formula, symmetry, case, experiment, theory, remark, result
NaLiTiF₆, P312, -, -, r²SCAN+rVV10, or more, electron effective mass in the heaviest direction 50 m_0
Li3AgTe2, Ibam, interstitial H, -, "the study of a defect (r²SCAN, against HSE06's band edges)", -, "defect formation energy (DFE) with E_F at the center of the band gap, under defect-favoring growth conditions 2.11 eV; H⁺ interstitial formation energy at the valence band edge 1.08 eV"
AgInTe₂, I4̄2d, -, volume 33.02 Å³/atom (diffraction), r²SCANh, -, volume 33.9 Å³ per atom
Pb₃Sb₄O₁₃, R3m, -, -, r2SCAN, -, volume 14.4 Å³ per atom
"ZnTe doped to 10^20.7 atoms/cm³ with lithium and to 10^20.7 atoms/cm³ with aluminum (grown at 1000 °C, anion share 0.4)", -, -, -, HSE (33% exact exchange) defect and phase energies in mass action, -, base-10 logarithm of the equilibrium solubility in cm⁻³ 20.85; supersaturation in energy terms -0.105 eV
LiIrAl₂, Fm3̄m, (111)-oriented surface, -, PBE, -, work function 3.47 eV
AcSi₂, P6/mmm, (112̄1)-oriented surface, -, PBE, -, work function 3.01 eV
La₄NiC, Cmcm, "(010)-oriented surface, no spin", -, r2SCAN, -, surface energy σ 0.38 J/m²
Ta₆C₂N, P3̄1m, -, -, r2SCAN, -, density ρ 15.26 g/cm3; cohesive energy (E_coh) 8.33 eV/atom; Fermi-level density of states 0.277 per eV per atom
"niobium-doped WSe₂ with a dopant concentration of 10^20.6 cm⁻³, grown at 1100 °C with anion share 0.6 and a hydrogen partial pressure of 10^0 bar", -, -, -, VASP (PBEsol with hybrid band edges), -, log10 of the p-type carrier density in 1/cm³ 20.57; acceptor level E_A 0.139 eV; base-10 logarithm of the equilibrium solubility in cm⁻³ 20.93; supersaturation in energy terms -0.187 eV
TiRe (B2) at Re richness 0.3, -, -, -, VASP (PBEsol), -, relative surface area of {100} faces 88.4 %; mean work function ⟨φ⟩ 3.45 eV; average surface stress 0.812 N/m
SrSnWO₅, Pnma, -, -, r2SCAN, -, volume 14.1 Å³ per atom
BaPt2, Fd-3m, -, -, r2SCAN, -, net spin moment 0.00 μB per atom
CsAuAs4O6, P6/mmm, -, -, HSE06, -, calculated energy gap 1.61 eV
SrSbF₅, Pbcm, -, -, DD-RSH-CAM with spin-orbit coupling, -, calculated difference between the lowest direct and fundamental band gaps (E_dir − E_g) in DD-RSH-CAM 0.19 eV
HfV₂, I4₁/amd, (301)-oriented surface, -, r2SCAN, -, work function 3.68 eV
InHf₂SbO₈, C2/m, -, -, an optimally tuned hybrid (PBE-based), -, tuned percentage of short-range HF exchange 26.4 %; second central moment of the Wannier function used in the tuning procedure 1.06 Å²
Ra₂Pd₂PtTl, Cm, (101̄)-oriented surface, -, r2SCAN, -, surface energy σ 0.41 J/m²
Na₃YH₂O₂, R3̄m, -, -, HSE06, -, calculated direct band gap 5.36 eV
Gd2CH2, P-3m1, -, -, r2SCAN, -, density ρ 7.49 g/cm3; energy above the lowest-energy combination of other phases 20 meV atom⁻¹; cohesive energy (E_coh) 4.64 eV/atom; Fermi-level density of states 0.05 per eV per atom
HfGaSb, P4/nmm, (001)-oriented surface, -, r2SCAN, -, work function 4.32 eV
CaB₄O₇, Pmn2₁, -, -, r2SCAN, -, calculated direct band gap 7.45 eV
ScNb4, P4/nmm, -, -, PBE, -, density ρ 7.13 g/cm3; energy above the lowest-energy combination of other phases 44 meV atom⁻¹; cohesive energy (E_coh) 6.37 eV/atom; Fermi-level density of states 1.53 per eV per atom
K₂Zn₃O₄, C2/c, (110)-oriented surface, -, r²SCAN+rVV10, -, ionization potential 3.11 eV
HfMoS, P4/nmm, -, -, r²SCAN+rVV10, -, density ρ 9.74 g/cm3; energy above the lowest-energy combination of other phases 146 meV atom⁻¹; cohesive energy (E_coh) 6.27 eV/atom; Fermi-level density of states 0.29 per eV per atom
TlAl3P2S2, P3m1, -, -, HSE06, -, calculated energy gap 1.17 eV
"lithium-doped ZnO with a dopant concentration of 10^17.8 cm⁻³, annealed at 750 °C after growth at 800 °C, an anion share of 1 and a hydrogen partial pressure of 10^−1 bar", -, -, -, VASP (PBEsol with hybrid band edges), "hydrogen from H2 or its compound with the anion, whichever gives it the lower chemical potential", acceptor level E_A 0.400 eV
Cd–O in GaN, -, -, -, VASP (PBE+U), -, defect energy level relative to the valence band maximum 0.2062 eV; log10 hole capture coefficient -6.48 cm³/s; electron radiative capture coefficient 4.98 10⁻¹³ cm³/s
Ba3AlN3, P63/m, start: r²SCAN, -, GW (G0W0@r²SCAN), -, calculated energy gap 1.02 eV
Cs₂SnO₃, Cmcm, (110)-oriented surface, -, vdW-DF-cx, -, surface energy σ 0.42 J/m²
La3Si2, P4/mbm, -, -, PBE, -, formation energy from the elements -0.63 eV/atom
ZnAl₈As₉, Imm2, (010)-oriented surface, -, r2SCAN, -, surface energy σ 0.82 J/m²